Co6NbTi (No. 123) was studied in SevenNet-0 (machine-learned potential) (remark: without LO-TO splitting), where its highest zone-center phonon frequency equals 234 cm-1.
Mo4W2TaTi (No. 123) was studied in EAM (force field) (remark: without LO-TO splitting), where its highest zone-center phonon frequency equals 287 cm-1.
Within HSE06, InPd2Zn (No. 225) (remark: without LO-TO splitting) is found to have a highest zone-center phonon frequency of 168 cm-1.
Within r2SCAN, HfBaAs2O8 (No. 12) (with the lattice vectors of BaHfP2O8) (remark: without LO-TO splitting) is found to have a highest zone-center phonon frequency of 985 cm-1.
Al2GaSc2N5 (No. 160) was studied in PET-OMAD-S (machine-learned potential) (remark: without LO-TO splitting), where its highest zone-center phonon frequency equals 745 cm-1.
Within r2SCAN, CuPd2Sc (No. 123) (remark: without LO-TO splitting) is found to have a highest zone-center phonon frequency of 229 cm-1.
PbSnSi2O8 (No. 35) was studied in r2SCAN (remark: without LO-TO splitting), where its highest zone-center phonon frequency equals 844 cm-1.
CsPSSe2 (Immm) (+1.6% uniaxial strain along [100]) was studied in HSE06 (remark: without LO-TO splitting), where its highest zone-center phonon frequency equals 530 cm-1.
In3Al3Sb2As4 (P3m1) (-3% biaxial strain in the (11-20) plane) was studied in SG4 (remark: without LO-TO splitting), where its highest zone-center phonon frequency equals 379 cm-1.
Rb2H2S (No. 15) was studied in r2SCAN (remark: without LO-TO splitting), where its highest zone-center phonon frequency equals 4256 cm-1.
Within HSEsol, Cr3C (No. 71) (remark: without LO-TO splitting) is found to have a highest zone-center phonon frequency of 759 cm-1.
Within r2SCAN, Rh2LaP2 (No. 139) (remark: without LO-TO splitting) is found to have a highest zone-center phonon frequency of 346 cm-1.
2H-SnS2 (+1.5% shear, axes [1-100] and [0001]) was studied in PET-MAD-S 1.6+D3(BJ) (machine-learned potential) (remark: without LO-TO splitting), where its highest zone-center phonon frequency equals 354 cm-1. Experiment gives unstrained SnS2 (P-3m1) a highest zone-centre phonon of 339 cm⁻¹ (single crystal, room-temperature far-infrared reflectivity).
CoMnSrP2 (No. 119) was studied in PET-OMat-S (machine-learned potential) (remark: without LO-TO splitting), where its highest zone-center phonon frequency equals 408 cm-1.
zinc blende ZnSe was studied in LDA (remark: without LO-TO splitting), where its highest zone-center phonon frequency equals 219 cm-1. Experimentally, it has a highest zone-centre phonon of 205 cm⁻¹ (zinc blende, powder, 300 K, Raman scattering).
Within PET-OMat-S (machine-learned potential), Hg2Mg2S3Se (No. 156) (remark: without LO-TO splitting) is found to have a highest zone-center phonon frequency of 339 cm-1.
Within PBEsol, Sr3Ga2SnSi (Imm2) (+1.5% shear strain between [001] and [100]) (remark: without LO-TO splitting) is found to have a highest zone-center phonon frequency of 275 cm-1.
PbSnCd2Ge2P2As2 (No. 1) (+1.6% biaxial strain parallel to (100)) was studied in MACE-MPA-0 (machine-learned potential) (remark: without LO-TO splitting), where its highest zone-center phonon frequency equals 282 cm-1.
Within PBEsol, HfSrO3 (No. 148) (remark: without LO-TO splitting) is found to have a highest zone-center phonon frequency of 654 cm-1.
FeMgO4 (No. 30) was studied in PBEsol (remark: without LO-TO splitting), where its highest zone-center phonon frequency equals 717 cm-1.
Ag2Al3 (P-3m1) was studied in HSE06 (remark: without LO-TO splitting), where its highest zone-center phonon frequency equals 290 cm-1.
Within rVV10, YHBrI (No. 186) (-1% uniaxial strain parallel to [0001]) (remark: without LO-TO splitting) is found to have a highest zone-center phonon frequency of 976 cm-1.
Within r2SCAN, BaH2 (No. 62) (remark: without LO-TO splitting) is found to have a highest zone-center phonon frequency of 982 cm-1.
V2W2Si3Ge (No. 6) was studied in PET-OMAD-S (machine-learned potential) (remark: without LO-TO splitting), where its highest zone-center phonon frequency equals 440 cm-1.